Calculated properties

* GeSc4Se7 (P-3m1), +1.5% uniaxial strain along [11-20]: M08-HX theoretical band gap 3.63 eV
* Pb2 Sb4 Si1 Sn1 (I$\bar{4}$, #82), at 4.5 GPa: HSE06 theoretical band gap 0.00 eV
* HfCo$_{4}$Ge$_{6}$ (I-42m, no. 121), under uniaxial strain of +1% in the [110] direction: r²SCAN theoretical band gap 0.00 eV
* In$_{6}$GaBi (P4/mmm, no. 123), (100) in-plane biaxial strain of +3%: HSE06 theoretical band gap 0.00 eV
* Mn2SeTe (P3m1), on the lattice of Cd2SeTe: HISS theoretical band gap 1.52 eV [observed: Mn2SeTe (alloy, P63mc): band gap 2.7 eV (film, UV-visible optical transmission)]
* Ru$_{8}$GaGe$_{2}$ (Immm, no. 71): r²SCAN theoretical band gap 0.00 eV
* ZnGaAlS4 (I-4), at 0.5 GPa: PBEsol theoretical band gap 2.88 eV
* Y$_{4}$Ag$_{3}$Zn (P4/mmm, no. 123): HSE06 theoretical band gap 0.00 eV
* C$_{20}$H$_{16}$Br$_{2}$ (P-1, no. 2), pressurized to 3 GPa: HSE06+D3 theoretical band gap 3.93 eV
* SrMg$_{6}$Al$_{2}$ (P4/mmm, no. 123), (001) in-plane biaxial strain of -0.75%: HSE06 theoretical band gap 0.00 eV
* In5BiTe9 (Cm): HSE06+D3(BJ) theoretical band gap 0.55 eV
* NiPbH$_{6}$ (R-3m, no. 166), (10-10) in-plane biaxial strain of +1.2%: TPSSh theoretical band gap 3.04 eV
* ordered Ti$_{0.75}$Hf$_{0.25}$C (Cmmm, no. 65), (001) in-plane biaxial strain of -1%: TM theoretical band gap 0.00 eV
* Ga7P2Bi4Sb (R3m): HSE06 (remark: doubtful) theoretical band gap 0.25 eV
* Hf2Mn (I4/mmm), on the lattice of Ta2Mn: HSE06 theoretical band gap 0.00 eV
* Fe$_{5}$Si (C2/m, no. 12), ferromagnetic: r2SCAN+SOC theoretical band gap 0.00 eV